Calculated properties

* GaBP2 (R3m): PBE mean atomic volume 16.1 Å3/atom
* Zr3N4 (Fd-3m): SevenNet-l3i5+D3(BJ) (machine-learned potential) mean atomic volume 13.7 Å3/atom; vs observed: Zr3N4 (I-43d): volume = 10.94 Å³/atom (diffraction)
* zircon-type ScAsO4 (I41/amd): LDA mean atomic volume 11.2 Å3/atom
* B2 PdBe (Pm-3m): PET-OMAD-S (machine-learned potential) mean atomic volume 11.0 Å3/atom; vs observed: volume = 11.13 Å³/atom (diffraction)
* WMoO6 (P4mm), under biaxial strain of -1% in the (001) plane: PBE mean atomic volume 14.4 Å3/atom
* Cd2Zn3S3Se2 (R3m), +1.5% [0001] uniaxial strain: MACE-MPA-0+D3(BJ) (machine-learned potential) mean atomic volume 23.2 Å3/atom
* Ge7SiC8 (P3m1): GFN1-xTB (tight binding) mean atomic volume 13.2 Å3/atom
* MoSi2-type TaNi2: EAM (force field) (remark: doubtful: it relaxed to a cell whose proportions differ from the given one's by over 8%) mean atomic volume 12.7 Å3/atom; vs observed: volume = 13.23 Å³/atom (diffraction)